{"formula": "Ca2TiMn2O8", "sg": "C2/m", "xc": "r2SCAN meta-GGA", "magnetic moment [μ_B/atom]": 0.46}
{"formula": "C1 Ge1 Si1(11-20) slab", "sg": "P3m1, no. 156", "case": "film 5.0 angstroms in thickness", "xc": "DFT (PBE)", "near-Fermi-level density of states (DOS, window half-width ≈ 0.2 eV) [states/eV per atom]": 0.248}
{"formula": "Cd1 O6 Zn5", "sg": "R3, no. 146", "xc": "DFT (PBE)", "computed band gap Eg [eV]": 0.52}
{"formula": "zinc-blende InSb", "sg": "F-43m", "experiment": "formation enthalpy -30.5 kJ/mol (cubic, 298 K)", "xc": "r2SCAN+rVV10", "remark": "doubtful: it includes the strain energy of another functional's geometry", "formation energy per atom [eV/atom]": -0.20}
{"formula": "AlBN2", "sg": "R3m", "case": "(11-20) surface, 7.2 Å film", "xc": "HSE06@PBE", "computed band gap Eg [eV]": 3.38}
{"formula": "tetragonal ZrAl3", "case": "neutral Al vacancy (VAl) (site 1 of 3), Al-rich limit, 40-atom supercell", "xc": "DFT (PBEsol)", "E_form [eV]": 2.07}
{"formula": "Cd3 Hg1 Te4", "sg": "Pm-3m, no. 221", "xc": "PET-OMat-S (machine-learned potential)", "remark": "doubtful: the cell and its end members may not have kept one structure", "excess enthalpy over a mechanical mixture of Fm-3m CdTe and Fm-3m HgTe [meV atom⁻¹]": -0.271}
{"formula": "In4 Se3(110) slab", "sg": "Pnnm, no. 58", "case": "film 9.3 angstroms in thickness", "experiment": "bulk In4 Se3 (Pnnm): band gap 0.62 eV (optical measurement)", "xc": "WC", "computed minimum direct energy gap [eV]": 0.273}
{"formula": "B1 HfN(001) slab", "case": "film 11.2 angstroms in thickness", "experiment": "HfN (Fm-3m): work function 3.7 eV", "xc": "DFT-LDA", "E_vac − EF [eV]": 2.64}
{"formula": "1T-TiS2", "sg": "P-3m1", "case": "neutral Cu interstitial, 27-atom cell", "xc": "r2SCAN+D3(BJ)", "remark": "doubtful", "near-Fermi-level density of states (DOS, window half-width ≈ 0.4 eV) [states/eV per atom]": 0.217}
{"formula": "S1 Se1 Zn2(11-20) slab", "sg": "R3m, no. 160", "case": "film 5.9 angstroms in thickness", "xc": "DFT (PBE)", "CBM depth below vacuum [eV]": 3.72}
{"formula": "Ir1 Mn1 Si1(010) slab", "sg": "Pnma, no. 62", "case": "film 5.8 angstroms in thickness", "xc": "DFT (PBE)", "magnetic moment [μ_B/atom]": 1.26}
{"formula": "stishovite (SiO2)", "case": "(100)-oriented surface, film 6.4 angstroms in thickness", "experiment": "SiO2 (phase not stated): mean surface energy 0.287 J/m²", "xc": "MS2", "remark": "doubtful: it includes the strain energy of another functional's geometry", "surface energy σ [J/m2]": 1.36}
{"formula": "Al3 Ga3 P1 Sb5", "sg": "Cm, no. 8", "xc": "r2SCAN meta-GGA", "remark": "doubtful: it includes the strain energy of another functional's geometry", "excess enthalpy over a mechanical mixture of Cm GaAlP2 and Cm GaAlSb2 [meV atom⁻¹]": 41.81}
{"formula": "Co1 Fe1(110) slab", "sg": "Pm-3m, no. 221", "case": "film 4.0 angstroms in thickness", "xc": "DFT (PBE)", "magnetic moment [μ_B/atom]": 2.24}
{"formula": "romarchite (SnO)", "case": "2D sheet, layer number N = 1", "experiment": "SnO (P4/nmm): ionisation energy 4.65 eV (film, p-type, measured in air, photoelectron spectroscopy in air)", "xc": "rev-vdW-DF2", "valence band maximum below the vacuum level [eV]": 5.60}
{"formula": "Bi2 Cu3", "sg": "P-3m1, no. 164", "xc": "PBE+D3(BJ)", "remark": "doubtful", "near-Fermi-level density of states (DOS, window half-width ≈ 0.2 eV) [states/eV per atom]": 0.390}
{"formula": "Mo2Pt3Pd", "sg": "Pmm2", "case": "(110) surface, 9.0 Å film", "xc": "PET-OMat-S (machine-learned potential)", "surface energy σ [J/m2]": 1.82}
{"formula": "TiNiS2", "sg": "Imm2", "case": "(010) surface, 16.9 Å film", "xc": "r2SCAN meta-GGA", "remark": "doubtful: it includes the strain energy of another functional's geometry", "surface energy σ [J/m2]": 1.47}
{"formula": "BaSnGe2", "sg": "Cmcm", "xc": "revPBE+D3(BJ)", "volume [Å3/atom]": 27.2}
{"formula": "Cd1 Cl4 Mn1", "sg": "C2/m, no. 12", "xc": "rev-vdW-DF2", "volume [Å3/atom]": 23.7}
{"formula": "Hf1 Si2 Ti1(010) slab", "sg": "Pmc2_1, no. 26", "case": "film 5.1 angstroms in thickness", "xc": "SevenNet-l3i5 (machine-learned potential)", "surface energy σ [J/m2]": 2.00}
{"formula": "rock salt LaTe", "sg": "Fm-3m, no. 225", "case": "Cl substitutional on Te (ClTe), 1 of 16 replaced", "xc": "rSCAN", "near-Fermi-level density of states (DOS, window half-width ≈ 0.4 eV) [states/eV per atom]": 0.692}
{"formula": "Cs1 Li1 O4 S1", "sg": "P6_3, no. 173", "case": "neutral O vacancy (VO) (5-fold site), pure-element reservoirs, 28-atom supercell", "xc": "DFT (PBE)", "E_form [eV]": 3.07}
{"formula": "La5 Sb3", "sg": "P6_3/mcm, no. 193", "case": "Zr substitutional on La (ZrLa) (8-fold site), 1 of 20 replaced", "xc": "DFT (PBE)", "near-Fermi-level density of states (DOS, window half-width ≈ 0.4 eV) [states/eV per atom]": 1.011}
{"formula": "Bi3 Pd2 Pt1(11-20) slab", "sg": "R-3c, no. 167", "case": "film 11.2 angstroms in thickness", "xc": "DFT (PBE)", "remark": "doubtful", "near-Fermi-level density of states (DOS, window half-width ≈ 0.2 eV) [states/eV per atom]": 0.688}
{"formula": "Hf1 O4 Zr1(100) slab", "sg": "I-4m2, no. 119", "case": "film 8.0 angstroms in thickness", "xc": "DFT (PBEsol)", "surface energy σ [J/m2]": 1.00}
{"formula": "GaBAs2", "sg": "R3m", "xc": "DFT-LDA", "computed max. energy gap near EF [eV]": 0.356, "computed occupied-unoccupied gap [eV]": 0.356}
{"formula": "CdAs", "sg": "Pbca", "case": "(010) surface, 7.8 Å film", "xc": "DFT-LDA", "surface energy σ [J/m2]": 0.62}
{"formula": "Mn1 Ni3 O8 Ti2", "sg": "R-3m, no. 166", "xc": "rigid-ion Morse (force field)", "vt (polycrystal) [km/s]": 3.929, "Debye temperature ΘD from the average sound velocity [K]": 589.9}
{"formula": "CrB-type NbB(001) slab", "case": "film 4.8 angstroms in thickness", "xc": "DFT (PBE)", "near-Fermi-level density of states (DOS, window half-width ≈ 0.2 eV) [states/eV per atom]": 0.400}
{"formula": "beta-Ge3N4", "sg": "P6_3/m, no. 176", "case": "neutral Cu interstitial (Cu_i), N-rich limit, 28-atom supercell", "xc": "DFT (PBE)", "E_form [eV]": 3.10}